Calculated properties

Q: What does DFT (r2SCAN) give for Ca2Pt2Sb in C2/c, monoclinic?
A: The average volume per atom is 22.3 A^3/atom.

Q: What does r²SCAN+rVV10 give for Tl2CrS3 in C2/c?
A: The average volume per atom is 24.6 A^3/atom.

Task: estimate the DFT (r2SCAN) result for IrPdIn2 in Fm-3m, cubic.
Answer: average volume per atom 17.1 A^3/atom

Measurements on C8H12Cl4FeN6 (P-1) find a volume of 10.74 Å³/atom (150 K, diffraction).
Task: estimate the r²SCAN+rVV10 result for C8H12Cl4FeN6 in P-1.
Answer: average volume per atom 10.5 A^3/atom